Computed values

| Compound | Symmetry | Case | experiment | Functional | Remark | Result |
|---|---|---|---|---|---|---|
| La3O9ScY2 | P3m1, trigonal | - | - | DFT (r2SCAN) | - | atomic volume 14.6 Å³ per atom |
| TaAg | Pm-3m | - | - | DFT-PBEsol | - | calculated band gap E_g 0.00 eV |
| BaGePd3 | Imma, orthorhombic | - | - | PET-OMat-S (machine-learned potential) | - | G_H 26.25 GPa; E_VRH 70.55 GPa; ν_VRH 0.344; longitudinal sound speed in the polycrystalline material 3.756 km s⁻¹; v_t (polycrystal) 1.832 km s⁻¹; Debye temperature (elastic) 217.1 K |
| FeNbRh2 | P4/mmm, tetragonal | - | - | DFT (r2SCAN) | without LO-TO splitting | ω_max(Γ) 212 cm⁻¹ |
| CdSSeZn | P6_3mc, hexagonal | (10-10) biaxial strain, ε = -2% | Cd0.5Zn0.5S0.5Se0.5 (wurtzite, P63mc): band gap 2.43 eV (film, 300 K, optical transmission) | r²SCAN0 | - | calculated band gap E_g 3.19 eV |
| Li2O4Rb2Rh | C2/m, monoclinic | - | - | SevenNet-l3i5 (machine-learned potential) | - | lowest zone-centre optic mode frequency (negative when imaginary) 58.36 cm⁻¹ |
| Bi2GaSbTe6 | Pm, monoclinic | Pm site ordering, fraction of unlike pairs = 30% | - | r²SCAN+rVV10 | doubtful: the cells may differ in a second way, such as a distortion that only some of them made, so their differences needn't come from the stated change | calculated band gap E_g 0.00 eV |
| LaNaO6Ta2 | Fm-3m, cubic | - | - | MACE-MPA-0 (machine-learned potential) | - | longitudinal sound speed in the polycrystalline material 6.032 km s⁻¹; v_t (polycrystal) 2.767 km s⁻¹; Debye temperature (elastic) 394.6 K |
| AsAt3P2Sr6 | C2/m, monoclinic | ε_[100] = -1%, uniaxial | - | DFT-PBEsol | - | atomic volume 34.9 Å³ per atom |
| C8H10ClNO | P-1, triclinic | - | - | rVV10 | - | ΔH_f -0.31 eV atom⁻¹ |
| GeO6PbTe | P-6c2, hexagonal | - | - | DFT-PBEsol | - | bulk modulus B 111 GPa |
| Pb7Se6Te | C2/m, monoclinic | - | - | PET-OMat-S (machine-learned potential) | - | ΔH_f -0.54 eV atom⁻¹ |